Computed values

Crystal, Space group, System, experimental value, Theory, Remark, Result
Sc3GaN4, P-6m2, -, -, PBEsol, -, calculated E_gap 1.26 eV
vysotskite (PdS), P42/m, at 12 GPa, PdS (P42/m) at ambient pressure: band gap = 1.6 eV, HSE03, -, calculated E_gap 0.71 eV
Li₂PdO₂, Immm, -, -, PBE0@PBE, "doubtful: the k-points may have missed a band edge, or a crossing of bands", calculated E_gap 3.91 eV
Bi₄SeS, P3m1, -, -, LDA, doubtful: it includes the strain energy of another functional's geometry, formation energy -0.16 eV per atom
PbZrO3, P4mm, on the lattice of PbTiO3, -, LDA, without LO-TO splitting, highest phonon wavenumber at q = 0 (without LO–TO splitting) 760 cm-1
Zr2AgCuSi4, P-4m2, -, -, PBEsol, -, density of states within about 0.2 eV of the Fermi energy 0.396 states/eV per atom
MnZnPI, Cm, -, -, PBE, -, lattice parameter a 7.052 Å; b-axis length 4.208 Å; cell parameter along the c axis 7.505 Å; density ρ 4.362 g/cm³; ⟨dNN⟩ 2.427 Å; angle between the a and c axes of the conventional cell 108.0 degrees
tetragonal potassium hexachlorostannate(IV), -, [001] axis strained uniaxially by -1.5%, -, r2SCAN, -, E(ε) − E(0) 0.355 meV/atom; uniaxial stress (tension positive) -0.214 GPa
Mn₃Sn, P6₃/mmc, +1.6% (0001) biaxial strain, -, PBEsol, -, total magnetic moment per atom 1.25 Bohr magnetons per atom
calcium hydride, Fm-3m, under 1.5 GPa, "CaH2 (Pnma) at ambient pressure: volume = 12.23 Å³/atom (293 K, diffraction)", vdW-DF-C09, -, average volume per atom 12.6 Å³/atom
WMoS₂Se₂, P-6m2, [1-100] axis strained uniaxially by +0.75%, "WMoS2Se2 (alloy, P63/mmc): optical gap = 1.74 eV (nanostructure, UV-Vis absorbance)", PBE+D3(BJ), -, calculated min. direct gap 1.113 eV
In₂GaAlSb₄, R3m, -, -, SevenNet-l3i5 (machine-learned potential), -, bulk modulus B 35 GPa